{"formula": "VMgAgO4", "sg": "R-3", "xc": "DFT (r2SCAN)", "G [GPa]": 28.7, "Young modulus [GPa]": 78}
{"formula": "Ir2MnHf3", "sg": "Cmmm", "xc": "DFT (r2SCAN)", "magnitude of the volume change per added H atom [Å3]": 2.2}
{"formula": "KInC2N4", "sg": "C2/m", "xc": "DFT (r2SCAN)", "magnetization M [μB per atom]": 0.00}
{"formula": "BeLi4N2", "sg": "R-3m", "xc": "hybrid DFT (HSE06)", "ΔHf [eV per atom]": -0.62}
{"formula": "B2O3", "sg": "C2", "xc": "DFT (r2SCAN)", "cell volume per atom [Å3/atom]": 12.5, "expt.": "B2O3 (P3121): volume 9.05 Å³/atom (diffraction)"}
{"formula": "Al5Fe4Nb", "sg": "Cmmm", "xc": "DFT (r2SCAN)", "magnetization M [μB per atom]": 0.00}
{"formula": "WEuO4Cl", "sg": "C2/m", "xc": "DFT (r2SCAN)", "ΔHf [eV per atom]": -2.59}
{"formula": "Hf4Cs2O9", "sg": "C2/m", "xc": "r²SCANh", "magnetization M [μB per atom]": 0.00}
{"formula": "NiSb2O6", "sg": "P42/mnm", "xc": "r²SCAN+U", "largest local moment [Bohr magnetons]": 1.71, "spontaneous magnetization [T]": 0.00, "ferromagnetic stabilization energy relative to the lowest competing magnetic order [meV per magnetic atom]": -6, "expt.": "ordered moment 1.6 μB (for Ni, 1.5 K, neutron powder diffraction)"}
{"formula": "K2C2O5", "sg": "P21", "xc": "DFT (r2SCAN)", "cell volume per atom [Å3/atom]": 14.4}
{"formula": "SnBaCs2Te4", "sg": "I-42m", "xc": "r²SCAN+rVV10, harmonic", "lowest zone-centre optical mode frequency calculated with r2SCAN (negative if imaginary) [1/cm]": 37, "max. phonon frequency at q = 0 (r2SCAN, without NAC) [1/cm]": 173, "softest cell-doubling zone-boundary phonon in r2SCAN (imaginary frequencies given as negative) [1/cm]": -27, "largest imaginary phonon frequency (r2SCAN, given as negative, 0 if none) [1/cm]": -27, "maximum phonon wavenumber at the r2SCAN level [1/cm]": 180}
{"formula": "monoclinic V2O3", "xc": "DFT (r2SCAN)", "largest local moment [Bohr magnetons]": 1.37, "spontaneous magnetization [T]": 0.00, "absolute DOS spin polarization at EF [%]": 0.0, "ferromagnetic stabilization energy relative to the lowest competing magnetic order [meV per magnetic atom]": -23, "expt.": "ordered moment 1.2 μB (monoclinic, for V, antiferromagnetic phase)"}
{"formula": "beta-Ca2SiO4", "sg": "P21/c", "xc": "DFT (r2SCAN)", "ΔHf [eV per atom]": -3.31, "expt.": "formation enthalpy -543.7 kcal/mol (β, 298 K)"}
{"formula": "PdNaPS4", "sg": "I4/mcm", "xc": "r²SCAN+rVV10", "ΔHf [eV per atom]": -0.66}
{"formula": "KTl3CO3Cl2", "sg": "Pm", "xc": "r²SCAN+rVV10", "D_calc [g/cc]": 5.93, "cohesive energy of the solid [eV per atom]": 4.11}
{"formula": "LuSbO4", "sg": "P21/c", "xc": "DFT (r2SCAN)", "ΔHf [eV per atom]": -2.60}
{"formula": "K2NiO2", "sg": "Ibam", "xc": "DFT (r2SCAN)", "largest local moment [Bohr magnetons]": 1.48, "spontaneous magnetization [T]": 0.00, "ferromagnetic stabilization energy relative to the lowest competing magnetic order [meV per magnetic atom]": -22}
{"formula": "Sn2BF7", "sg": "P1", "xc": "r²SCAN+rVV10", "calculated bandgap [eV]": 4.45}
{"formula": "Fe2SrAs2", "sg": "I4/mmm", "xc": "DFT-PBE", "ΔHf [eV per atom]": -0.56}
{"formula": "AlZnSc6N2", "sg": "Fm-3m", "xc": "DFT (r2SCAN)", "ΔHf [eV per atom]": -1.16}
{"formula": "BiLiF4", "sg": "Pmmn", "xc": "hybrid DFT (HSE06)", "cell volume per atom [Å3/atom]": 13.4, "expt.": "BiLiF4 (I41/a): volume 13.25 Å³/atom (diffraction)"}
{"formula": "ScTi2Se4", "sg": "Cmmm", "xc": "DFT (r2SCAN)", "D_calc [g/cc]": 5.07, "cohesive energy of the solid [eV per atom]": 4.84, "N(EF) [per eV per atom]": 0.345}
{"formula": "MgZr2SiSb2", "sg": "P-4m2", "xc": "DFT (r2SCAN)", "cell volume per atom [Å3/atom]": 22.2}
{"formula": "NaMn2SbO6", "sg": "C2/m", "xc": "a test of r²SCAN's magnetic order (no splitting calculated)", "average altermagnetic splitting ⟨ΔE⟩ from HSE06 [eV]": 0.000}